Simulation summary

At the r2SCAN meta-GGA level, Li2CuGeO4 in P4/nmm shows a volume of 11.6 Å³ per atom. According to r2SCAN meta-GGA, anti-Ruddlesden–Popper Ba4As2O in I4/mmm has a volume of 33.0 Å³ per atom. According to r²SCAN+rVV10, KTaS5 in P2_1 has a volume of 23.2 Å³ per atom. Measurements on KTaS5 (P21/c) find a volume of 23.05 Å³/atom (diffraction). According to r²SCAN+rVV10, K2Sr5O6 in R-3m has a volume of 18.6 Å³ per atom. According to DFT (PBE), Li2BO in P-3m1 has a volume of 7.5 Å³ per atom. At the r²SCAN+rVV10 level, TlI2 in P-3m1 shows a volume of 38.6 Å³ per atom. According to r²SCAN+rVV10, Ag2CdSe2 in P-3m1 has a volume of 21.7 Å³ per atom. According to r2SCAN meta-GGA, V2O5 in I4_1 has a volume of 23.3 Å³ per atom. In the lab, V2O5 (Pmmn) shows a volume of 12.65 Å³/atom (diffraction). According to r2SCAN meta-GGA, Pt3PbBi4 in P6_3/mmc has a volume of 28.3 Å³ per atom. According to r²SCANh, ScBN2 in I-42d has a volume of 8.5 Å³ per atom. At the HSE06 hybrid DFT level, cubic perovskite AgMgF3 shows a volume of 12.3 Å³ per atom. According to DFT (PBE), spinel MnIn2O4 has a volume of 13.6 Å³ per atom. According to r2SCAN meta-GGA, α-GeTe in R3m has a volume of 28.0 Å³ per atom. As measured, GeTe (Fm-3m) has a volume of 26.81 Å³/atom (diffraction). According to DFT (PBEsol), RhTe3 in Pnnm has a volume of 25.0 Å³ per atom. According to r2SCAN meta-GGA, Be2TcN3 in P6_3/mmc has a volume of 8.2 Å³ per atom. At the r2SCAN meta-GGA level, Bi2O2S in Pnnm shows a volume of 18.1 Å³ per atom. At the r2SCAN meta-GGA level, Mo2Ir3B4 in Cmmm (ISPIN = 1) shows a volume of 11.1 Å³ per atom. At the r2SCAN meta-GGA level, LuAgS2 in I41md shows a volume of 21.0 Å³ per atom. According to DFT (PBE), Sr2ScTaO6 in P2_1/c has a volume of 13.4 Å³ per atom. At the r²SCAN+U level, FeHPO4 in P2_1 shows a volume of 10.2 Å³ per atom. At the r2SCAN meta-GGA level, CsFe2Sb2 in Cmcm shows a volume of 28.9 Å³ per atom. Experiment gives CsFe2Sb2 (I4/mmm) a volume of 24.62 Å³/atom (diffraction). At the vdW-DF-cx level, ZnPtO3 in R-3 shows a volume of 10.8 Å³ per atom. According to r²SCAN+rVV10, KCdBr3 in R-3 has a volume of 32.9 Å³ per atom. According to r2SCAN meta-GGA, NaMnH3 in R-3m has a volume of 11.1 Å³ per atom.